DFT results

With TPSS, we obtain for Si (space group Ia-3) (under 1.5 GPa pressure) a volume of 17.9 Å³/atom. Experiment gives Si (Ia-3) at ambient pressure a volume of 18.26 Å³/atom (diffraction). With PET-MAD-S 1.6 (machine-learned potential), we obtain for TiPd4 (space group I4/m) a volume of 15.0 Å³/atom. With SCAN, we obtain for TiS₂ (space group P4₂/mnm) a volume of 19.6 Å³/atom. Measurements on TiS2 (C2/m) find a volume of 39.12 Å³/atom (diffraction). With HISS+SOC, we obtain for TaBiO₄ (space group I4₁/a) a volume of 13.1 Å³/atom. Experiment gives TaBiO4 (Pnna) a volume of 13.72 Å³/atom (diffraction). Calculations on ordered Cd₀.₂₅Zn₀.₇₅Se₀.₅Te₀.₅ (space group R3m) (under uniaxial strain of +1.5% in the [11-20] direction) with WC yield a volume of 27.2 Å³/atom. Calculations on NiMo (space group P4/nmm) with DFT-HSE06 yield a volume of 13.0 Å³/atom. With DFT-r2SCAN, we obtain for ZrHfY (space group P3m1) a volume of 25.5 Å³/atom. Calculations on RbCsO₂Cl (space group Cm) with HSEsol+SOC yield a volume of 28.5 Å³/atom. Calculations on MoCr₂Nb₂Ta (space group Cmmm) with DFT-HSE06 yield a volume of 15.3 Å³/atom. With OFR2, we obtain for Hf4BN3 (space group Pm-3m) a volume of 11.9 Å³/atom. Calculations on SnAgBaNaSe₄ (space group I-4) with SevenNet-0 (machine-learned potential) yield a volume of 30.0 Å³/atom. Calculations on TlCs₃F₄ (space group R3m) (+1% (0001) biaxial strain) with PET-MAD-S 1.6 (machine-learned potential) yield a volume of 26.5 Å³/atom.